Measurements on Tl2S (R3) find a band gap of 1.12 eV (anti-CdI2-type superstructure, optical absorption).
Task: estimate the RPBE result for carlinite (Tl2S).
Answer: calculated least direct gap 1.19 eV

As measured, BiKSe2 (R-3m) has a band gap of 1.09 eV (powder, diffuse reflectance).
Task: estimate the r2SCAN-L result for α-NaFeO2-type BiKSe2.
Answer: calculated band gap 1.39 eV

Experimentally, AlN (F-43m) has a smallest direct gap of 5.93 eV (film, spectroscopic ellipsometry).
Task: estimate the r2SCANh result for AlN (F-43m).
Answer: calculated least direct gap 5.64 eV

Experiment gives Zr (P63/mmc) a bulk modulus of 95.3 GPa (hcp, 298 K, self-consistent average of single-crystal elastic constants).
Q: What does vdW-DF3-opt2 give for alpha-Zr (P63/mmc)?
A: The bulk modulus is 98 GPa.

Experimentally, ZnCu2GeS4 (I-4) has a = 5.342, c = 10.51 Å (X-ray diffraction).
Q: What does r2SCAN give for kesterite ZnCu2GeS4 (I-4)?
A: The lattice constant a is 5.312 Å and the lattice constant c is 10.541 Å.

Task: estimate the r2SCAN0 result for zincblende AlP.
Answer: isotropic shear modulus 53.8 GPa, isotropic Young's modulus 136 GPa, isotropic Poisson's ratio 0.261, elastic constant C11 144 GPa, elastic constant C12 70.3 GPa and elastic constant C13 70.3 GPa

Q: What does HSEsol give for calcite CaCO3 (R-3c)?
A: The calculated least direct gap is 7.34 eV.

In experiments on CuY2BaO5 (Pnma), the static permittivity is 9.4 (ceramic, at 12 GHz).
Task: estimate the r2SCAN+D3, with HSE06's ε∞ result for green phase CuY2BaO5.
Answer: static permittivity 17.0

Measurements on V3Ge (Pm-3n) find a = 4.769 Å (beta-W type (A15), X-ray diffraction).
Task: estimate the vdW-DF2 result for Cr3Si-type V3Ge.
Answer: lattice constant a 4.849 Å

Measurements on Al3Hf (I4/mmm) find a = 3.98 Å (ZrAl3 type (DO23), slightly Al-rich).
Task: estimate the rVV10 result for D023 Al3Hf.
Answer: lattice constant a 4.001 Å and lattice constant c 17.195 Å

Experimentally, MgCaSi2O6 (C2/c) has a refractive index of 1.67 (diopside, at 589 nm, anisotropic crystal) and a size of the birefringence of 0.03 (diopside, at 589 nm).
Task: estimate the r2SCAN result for diopside (MgCaSi2O6) (remark: of the electrons alone, at long wavelengths).
Answer: refractive index 1.69 and birefringence 0.0370

When CeAl2 (Fd-3m) is measured, the bulk modulus is 62 GPa (C15 Laves, powder, 298 K, Murnaghan fit below 15 GPa, helium medium, high-pressure XRD).
Task: estimate the revPBE+D3 result for CeAl2 (Fd-3m).
Answer: bulk modulus 80 GPa

Measurements on TiF3 (R-3c) find a volume of 14.53 Å³/atom (diffraction).
Task: estimate the PBE result for rhombohedral TiF3.
Answer: volume 15.3 Å³/atom

Task: estimate the TASK result for defect chalcopyrite Ga2ZnS4 (I-4) (on the r2SCAN structure).
Answer: calculated least direct gap 3.88 eV

Experimentally, Be4B (P4/nmm) has a formation enthalpy of -18.8 kcal/mol, or -0.163 eV/atom (298 K).
Q: What does rev-vdW-DF2 give for Be4B (P4/nmm)?
A: The energy of formation is -0.03 eV/atom.

Experimentally, RbF (Fm-3m) has a highest zone-centre phonon of 156 cm⁻¹ (far-infrared reflection).
Q: What does PBEsol give for rocksalt RbF (Fm-3m) (remark: without LO-TO splitting)?
A: The top optical phonon is 147 cm-1.

When BiPtLu (F-43m) is measured, the Debye temperature is 190 K (cubic half-Heusler, calorimetric, specific heat).
Task: estimate the B3LYP result for half-Heusler BiPtLu.
Answer: Debye temperature 206 K

Q: What does vdW-DF-cx give for D03 GaFe3 (Fm-3m)?
A: The elastic constant C33 is 221 GPa, the elastic constant C44 is 149 GPa and the elastic constant C66 is 149 GPa.

In experiments on CsScSe2O6 (Pnma), the volume is 17.12 Å³/atom (298 K, diffraction).
Task: estimate the HSEsol result for CsScSe2O6 (Pnma).
Answer: volume 17.1 Å³/atom

In the lab, Rh2Sm (Fd-3m) shows a formation enthalpy of -197 kJ/mol (by direct synthesis calorimetry).
Q: What does PBEsol give for Rh2Sm (Fd-3m)?
A: The energy of formation is -0.68 eV/atom.

Q: What does revPBE give for cubic SnBaO3 (Pm-3m)?
A: The energy of formation is -1.99 eV/atom.

As measured, MnKF3 (Pm-3m) has a volume of 14.70 Å³/atom (298 K, diffraction).
Q: What does AM05 give for cubic MnKF3?
A: The volume is 14.7 Å³/atom.

Task: estimate the MS2 result for Re2C (P63/mmc).
Answer: elastic constant C33 1007 GPa, elastic constant C44 274 GPa and elastic constant C66 267 GPa

Task: estimate the SCAN result for TiS3 (P21/m).
Answer: energy of formation -1.14 eV/atom

Task: estimate the r2SCAN result for SnCdNa2S4 (C2).
Answer: energy of formation -0.95 eV/atom

When AlLaO3 (R-3c) is measured, a = 3.793 Å (perovskite, pseudocubic perovskite cell).
Q: What does optB88-vdW give for rhombohedral AlLaO3?
A: The lattice constant a is 5.393 Å and the lattice constant c is 13.155 Å.

In experiments on Ge (Fd-3m), the shear modulus is 54.5 GPa (isotropic aggregate from single-crystal elastic constants), the Young's modulus is 137.1 GPa (diamond, single crystal, in the (111) plane), the Poisson's ratio is 0.278 (cubic), the C11 is 128.9 GPa (cubic, single crystal) and the C12 is 48.3 GPa (single crystal, 298 K).
Q: What does r2SCAN+D3 give for diamond-cubic Ge (Fd-3m)?
A: The isotropic shear modulus is 56.2 GPa, the isotropic Young's modulus is 134 GPa, the isotropic Poisson's ratio is 0.196, the elastic constant C11 is 129 GPa, the elastic constant C12 is 45.9 GPa and the elastic constant C13 is 45.9 GPa.

As measured, Pb5S2I6 (C2/m) has an optical gap of 2.0 eV (approximate value, reflection spectra).
Q: What does HISS give for Pb5S2I6 (C2/m) (on the r2SCAN+rVV10 structure)?
A: The calculated least direct gap is 2.68 eV.

Experimentally, CdSnAs2 (I-42d) has a band gap of 0.26 eV.
Q: What does PBE give for chalcopyrite CdSnAs2 (I-42d)?
A: The calculated band gap is 0.00 eV.

When Sn2Hg3K2S8 (Aea2) is measured, the band gap is 2.39 eV (α, orthorhombic).
Q: What does r2SCANh give for alpha-Sn2Hg3K2S8 (on the r2SCAN+rVV10 structure)?
A: The calculated band gap is 2.15 eV.

Measurements on EuSe (Fm-3m) find a C44 of 22.8 GPa (cubic, 77 K).
Task: estimate the PBE result for rocksalt EuSe.
Answer: elastic constant C33 113 GPa, elastic constant C44 22.5 GPa and elastic constant C66 22.5 GPa

Q: What does RPA give for L21 GaMnRu2 (on the r2SCAN structure)?
A: The cohesive energy is 4.88 eV per atom.